compound, space group, theory, volume per atom [Å3/atom], experiment
Ag2GaBS4, "I-4, #82", HSE06 hybrid DFT, 19, -
La10Co2InSn, "I4/mmm, #139", DFT (PBEsol), 28, -
orthorhombic perovskite bismuth indate, "Pna21, #33", DFT (PBEsol), 14, volume 13.99 Å³/atom (diffraction)
CdSnBiSb, "I212121, #24", DFT (PBEsol), 36, -
KTlLiRhF6, "F-43m, #216", DFT-LDA, 13, -
Y4SiAs2Se, "I-4m2, #119", r2SCAN meta-GGA, 25, -
Ca2MgS3, "Immm, #71", r2SCAN+D3(BJ), 21, -
Ti3Sn5O16, "C2, #5", HSE06 hybrid DFT, 11, -